Calculated properties

hexagonal Co3Ge2SiTi3 (space group P-6, hexagonal), +3.6% uniaxial strain along [1-100]; LAK; DOS near E_F (about ±0.2 eV): 0.735 states/eV per atom
monoclinic ordered Ge0.75Si0.25O2 (space group C2, monoclinic), +1.6% biaxial strain in the (010) plane, other dimensions held; DFT (PBE); computed minimum direct band gap: 3.588 eV
trigonal Ag2Au4Pd3Sb3 (space group P3m1, trigonal), on the lattice of Au4Cu2Pd3Sb3; r2SCAN meta-GGA; DOS near E_F (about ±0.4 eV): 0.445 states/eV per atom
δ-NNb, on the lattice of ZrN; DFT (PBEsol); C44: 73.77 GPa; isotropic Poisson ratio (VRH): 0.279; longitudinal wave speed c_L in a polycrystal: 6.592 km s⁻¹; transverse wave speed c_T in a polycrystalline solid: 3.651 km s⁻¹; Θ_D (elastic): 532.9 K [expt.: unstrained NNb (Fm-3m): C44 = 117 GPa (295 K, neutron scattering), Poisson's ratio = 0.26 (sound velocity), Debye temperature = 363 K (calorimetric, heat capacity); unstrained NNb (hexagonal epsilon-NNb, P63/mmc): longitudinal speed of sound = 8.77 km/s (ceramic, 300 K, ultrasonic interferometry), transverse speed of sound = 4.91 km/s (ceramic, 300 K, ultrasonic interferometry)]
monoclinic ordered Si3.5Ge1.5C2 (space group Cm, monoclinic), +3% uniaxial strain along [001]; vdW-DF-cx; DOS near E_F (about ±0.4 eV): 0.141 states/eV per atom
ZnCr2S4 (space group Fd-3m), on the lattice of CdCr2S4; r2SCAN+rVV10; net magnetization: 0.86 Bohr magnetons per atom [expt.: unstrained ZnCr2S4 (Fd-3m): saturation moment per atom = 0.8571 μB (single crystal, in a saturating field, 1.5 K, pulsed-field magnetisation)]
orthorhombic Hf3MoN4 (space group Cmmm, orthorhombic); DFT (PBE); DOS near E_F (about ±0.2 eV): 0.233 states/eV per atom
orthorhombic FeMgO2 (space group Pmmm, orthorhombic), +0.5% biaxial strain in the (001) plane; r2SCAN meta-GGA; net magnetization: 0.00 Bohr magnetons per atom
orthorhombic ordered Hf0.5Zr0.25Ti0.25O2 (space group Pmm2, orthorhombic), -2% biaxial strain in the (001) plane; DFT (PBEsol); average volume per atom: 19.3 Å³/atom
tetragonal ordered Hf0.5Zr0.5O2 (space group I-4m2, tetragonal); r2SCAN meta-GGA; crystal density: 6.550 g/cm^3; mean nearest-neighbour (NN) spacing: 2.062 Å
hexagonal SeZn (space group P63mc, hexagonal), on the lattice of ZnS; MACE-MPA-0+D3(BJ) (machine-learned potential) (remark: without LO-TO splitting); highest phonon wavenumber at q = 0 (without LO–TO splitting): 283 cm-1 [expt.: unstrained SeZn (zinc blende, F-43m): highest zone-centre phonon = 205 cm⁻¹ (powder, 300 K, Raman scattering)]
rhombohedral Ge2Pd2ScTa (space group R3m, rhombohedral); DFT (PBE); hole effective mass (harmonic mean over directions): 0.791 m0
TaPt2Te6 (space group C2/m); r2SCAN+D3(BJ); DOS near E_F (about ±0.2 eV): 0.449 states/eV per atom
PbGeO2 (space group P4mm); GW (G0W0 from PBE); computed minimum direct band gap: 2.079 eV
Al4TeSe2S (space group P3m1); HSEsol; computed energy gap: 1.30 eV
tetragonal ordered KTa0.5Nb0.5O3 (space group P4/mmm, tetragonal); DFT (PBEsol); a-axis lattice constant: 3.988 Å; lattice parameter c: 7.976 Å; crystal density: 5.864 g/cm^3; mean nearest-neighbour (NN) spacing: 2.157 Å